Computed values

| Formula | Space group | Method | Volume per atom [Å^3/atom] | measured |
|---|---|---|---|---|
| PmSmY2N4 | P2/m, #10 | r2SCAN | 15.5 | - |
| Rh6Ga2B | Fm-3m, #225 | r2SCAN | 13.3 | - |
| TlHg6Se4Br5 | I4/m, #87 | r²SCAN+rVV10 | 28.8 | - |
| C6H6O7 | P212121, #19 | r²SCAN+rVV10 | 9.1 | volume = 9.64 Å³/atom (292 K, diffraction) |
| MnIr3 | Pmm2, #25 | r2SCAN | 14.0 | - |
| Sc6AsTe3S2 | C2/m | r2SCAN | 21.8 | - |
| TiTa4Se8 | P63/mmc, #194 | r2SCAN | 20.9 | - |
| TaPd5 | Cmmm, #65 | r2SCAN | 15.2 | - |
| InSn3 | I4/mmm, #139 | r2SCAN | 27.1 | - |
| Y2Ru | P-62m, #189 | r2SCAN | 23.9 | - |
| MgIn2SnBr6 | R3, #146 | r²SCAN+rVV10 | 32.2 | - |
| NbVCu2Ge4 | P4mm, #99 | r2SCAN | 14.5 | - |
| Na2AgMnCl5 | Cmc21 | r²SCAN+U | 23.6 | - |
| Sc6Ge2SeS3 | C2/m, #12 | r2SCAN | 19.3 | - |
| Ba5Ca2Nb3O15 | I4/m, #87 | r2SCAN | 15.1 | - |
| BaCrS3 | Pnma, #62 | r2SCAN | 22.1 | - |
| Ca4Au2Ge | R-3m | r2SCAN | 26.6 | - |
| teschemacherite (NH4HCO3) | - | r²SCAN+rVV10 | 8.0 | volume = 8.49 Å³/atom (diffraction) |
| Cs2Se | Pnma, #62 | r²SCAN+rVV10 | 42.8 | - |
| Fe4(PO4)3 | Cc | r²SCAN+U | 11.9 | - |
| Li4Cu3MnO8 | R-3m, #166 | r²SCAN+U | 8.6 | - |
| Hf2IrZn | P21/m, #11 | r2SCAN | 18.2 | - |
| TiTaWRh | F-43m, #216 | r2SCAN | 15.7 | - |
| Cs3NaMn2I9 | P-3m1, #164 | r²SCAN+U+rVV10 | 39.9 | - |